orthorhombic MgZn$_3$O$_4$ (space group Pmn2$_1$, orthorhombic) | r2SCAN+rVV10 | net moment 0.0 μB/atom
Ge4Se9 (space group Pca21), (010) surface | the study of adsorption in HSE06 (starting from r2SCAN+rVV10's structures) | adsorption energy of CO by HSE06 -0.18 eV
C6O2F4 (space group P21/c), gap: G0W0 | the Bethe-Salpeter equation (on r2SCAN's bands, from G0W0's gap) | calculated photon energy of the first bright exciton (counted from G0W0's gap) 3.50 eV
monoclinic Ca$_3$LaO$_4$ (space group C2/m, monoclinic) | r²SCAN | shear modulus 71 GPa | Young's modulus 177 GPa
rhombohedral Sr$_3$Sc$_4$O$_9$ (space group R3, rhombohedral) | r2SCAN+rVV10 | shear modulus 64 GPa | Young's modulus 166 GPa
monoclinic CdC$_5$N$_4$H$_5$Cl$_3$ (space group P2$_1$/c, monoclinic) | r2SCAN+rVV10 | shear modulus 7 GPa | Young's modulus 19 GPa
Zr2GaC (space group P63/mmc), dilute F solute | r²SCAN | heat of solution of F on C's site -2.96 eV | heat of solution of F on C's site at saturation 1.99 eV | change of volume by one atom of F on C's site -1.8 Å³
skutterudite SrRu$_4$Sb$_{12}$ | r²SCAN | net moment 0.0 μB/atom
monoclinic Sr$_4$FeO$_6$ (space group C2/c, monoclinic), (13-1) surface | r²SCAN | surface energy 0.9 J/m2
FeSi-type ruthenium monosilicide (space group P2$_1$3, cubic), Li interstitial defect (Li$_\text{i}$) | the study of a defect (r2SCAN, against HSE06's band edges) | defect's formation energy in mid-gap, under the growth that favours it 3.02 eV | interstitial's formation energy in mid-gap, from its element 2.70 eV
tetragonal HgSnBi$_2$ (space group I-42d, tetragonal) | r2SCAN+rVV10 | net moment 0.0 μB/atom
LiInO2 (space group I41/amd) | HSE06 | calculated least direct gap 4.17 eV | calculated band gap with spin-orbit coupling 3.45 eV; vs lab value: band gap = 4.0 eV (tetragonal, powder, UV-vis diffuse reflectance)